Calculated properties

[DFT (PBE)] trigonal In₂Ga₃AlSb₆ (P3m1): cell volume per atom = 32.5 Å^3/atom
[DFT (PBE)] rhombohedral MgSiO₃ (R32): cell volume per atom = 8.9 Å^3/atom [measured: MgSiO3 (Pbca): volume = 10.41 Å³/atom (diffraction)]
[DFT (PBE)] rhombohedral BiFeO3 (R3c) (remark: not the ground state): cell volume per atom = 12.4 Å^3/atom [measured: volume = 12.47 Å³/atom (295 K, diffraction)]
[DFT (PBE)] orthorhombic CdBiS₂Cl (Pnma), -3% biaxial (100) strain at constant perpendicular cell length: computed direct band gap = 2.156 eV
[DFT (r2SCAN)] CrAsS4, sheet, +0.75% biaxial strain in its plane (remark: not the ground state): mean distance to the closest neighbouring atom = 2.216 Å, geometric thickness (center to center of the outermost atoms) = 3.635 Å, shortest center-to-vertex distance in the S coordination polyhedron = 2.147 Å, largest S–ligand distance in the first coordination shell = 2.471 Å
[TPSS] orthorhombic Ti₃NbCo₁₂ (Cmmm), ε_biax = -2.25% in the (010) plane: cell volume per atom = 10.9 Å^3/atom
[SCAN] rhombohedral Hf₅C₂N₃ (R3̄m): DOS near EF (about ±0.2 eV) = 0.207 states/eV per atom
[DFT (PBEsol)] monoclinic Sc₄InN₅ (C2/m), ε_biax = -1% in the (001) plane: cell volume per atom = 11.3 Å^3/atom
[HSE06@PBE] rhombohedral CsKH₆SnO₆ (R3), ε_biax = +2% in the (0001) plane: computed direct band gap = 5.484 eV
[DFT (PBEsol)] hexagonal MoB₂ (P6₃/mmc), uniaxial [11̄00] strain of +2.25%, laterally clamped: DOS near EF (about ±0.4 eV) = 0.283 states/eV per atom, E_strain = 7.800 meV atom⁻¹, uniaxial stress (+ tensile, − compressive) = 12.59 GPa
[PET-OMat-S (machine-learned potential)] tetragonal VMnC (I4̄m2): lowest ω_opt(Γ) (< 0 if imaginary) = 126.4 cm-1
[DFT (PBE)] tetragonal Ti₂PtAu (P4/mmm): computed bandgap energy = 0.00 eV
[GW (G₀W₀@PBE)] trigonal Cu₂GaScO₄ (P3̄m1): computed direct band gap = 2.861 eV
[DFT (PBEsol)] monoclinic WHf₅Cr₂N₈ (Cm) (remark: not the ground state): average nearest-neighbor distance at the 6-coordinate Hf site = 2.226 Å
[PET-OMat-S (machine-learned potential)] tetragonal Ga₂SbAs (P4̄m2): ΔHf = -0.21 eV atom⁻¹
[DFT (PBEsol)] Ga₃P₂N, 2D sheet: unit-cell edge length a = 6.299 Å, mean distance to the closest neighbouring atom = 1.974 Å, geometric thickness (center to center of the outermost atoms) = 0.000 Å
[EAM (force field)] rhombohedral Co₂AgCu₂ (R3̄m) (remark: without LO-TO splitting): top zone-centre optical mode = 289 cm-1
[DFT (PBEsol)] trigonal Zn₂SeTe (P3m1), P = 8 GPa (remark: without LO-TO splitting): top zone-centre optical mode = 256 cm-1
[r²SCAN+D3(BJ)] HfSnSSe3 (P3m1), -1% biaxial strain in the (0001) plane: perpendicular strain ε⊥ along the (0001) normal = 0.584 %
[DFT (PBE)] tetragonal NdPd₂As₂ (I4/mmm): cell volume per atom = 19.6 Å^3/atom
[PET-MAD-S 1.6 (machine-learned potential)] tetragonal Al₅As₄Sb (I4̄m2), ε_biax = +1% in the (001) plane: cell volume per atom = 24.4 Å^3/atom
[DFT (PBE)] monoclinic Sn₃GeSi₂N₈ (Pm), ε_biax = +2% in the (001) plane: unit-cell edge length a = 8.501 Å, lattice constant b = 3.271 Å, c-axis length = 8.376 Å, density = 4.940 g cm⁻³, mean distance to the closest neighbouring atom = 1.860 Å, shortest center-to-vertex distance in the Si coordination polyhedron = 1.747 Å
[MACE-MPA-0 (machine-learned potential)] monoclinic Tl₂ZnSiS₄ (C2/m): ΔHf = -0.42 eV atom⁻¹
[DFT (r2SCAN)] TaWCo3Cu (R3m), +0.5% biaxial strain in the (0001) plane: DOS near EF (about ±0.2 eV) = 1.242 states/eV per atom
[hybrid DFT (HSE06)] Sc₂SeTe₂, 2D sheet, in-plane uniaxial ε = -2.4%, ⊥ shortest lattice translation (remark: doubtful): IP = 5.53 eV
[SevenNet-l3i5 (machine-learned potential)] hexagonal KCuAs (P6₃/mmc) (remark: without LO-TO splitting): top zone-centre optical mode = 194 cm-1
[revPBE] alpha-CsPbI₃ (Pm3̄m): bulk modulus = 13 GPa [measured: CsPbI3 (Pnma): bulk modulus = 14 GPa (powder, synchrotron XRD in a diamond anvil cell)]
[DFT (r2SCAN)] orthorhombic SnGe (Imm2), +2% biaxial (010) strain at constant perpendicular cell length (remark: doubtful): DOS near EF (about ±0.2 eV) = 0.090 states/eV per atom
[hybrid DFT (HSE06)] α-MnTe (P6₃/mmc), ε_biax = -3% in the (0001) plane: magnetic moment = 0.00 μB/atom
[DFT (PBE)] Sr3ZrTi2O9 (P4/mmm), +3% biaxial strain in the (001) plane: cell volume per atom = 13.7 Å^3/atom
[hybrid DFT (HSE06)] rutile MoO₂ (P4₂/mnm): largest atomic spin magnetic moment = 1.889 μB
[DFT (PBEsol)] rock-salt NaF (Fm-3m), +1.5% biaxial strain in the (111) plane: unit-cell edge length a = 4.658 Å, density = 2.761 g cm⁻³, mean distance to the closest neighbouring atom = 2.329 Å, shortest center-to-vertex distance in the Na coordination polyhedron = 2.329 Å, largest Na–ligand distance in the first coordination shell = 2.329 Å, perpendicular strain ε⊥ along the (111) normal = -1.085 % [measured: unstrained NaF (Fm-3m): a = 4.62 Å (298 K, x-ray diffraction); unstrained NaF (villiaumite, Fm-3m): density = 2.78 g/cm³]